DFT results

YTaO4 [P21/c] / GW (G0W0@PBE) / calculated direct band gap 4.161 eV [experiment: YTaO4 (C2/c): band gap = 5.0 eV (transmittance)]
BiGaO3 [R3c] / HSE06@PBE / calculated direct band gap 4.628 eV
RbKCd2F6 (rubidium potassium cadmium fluoride) [No. 123] / HSE06@PBE / calculated direct band gap 6.706 eV
ZnSnO2 (zinc tin oxide) [No. 99] / HSE06@PBE / calculated direct band gap 2.428 eV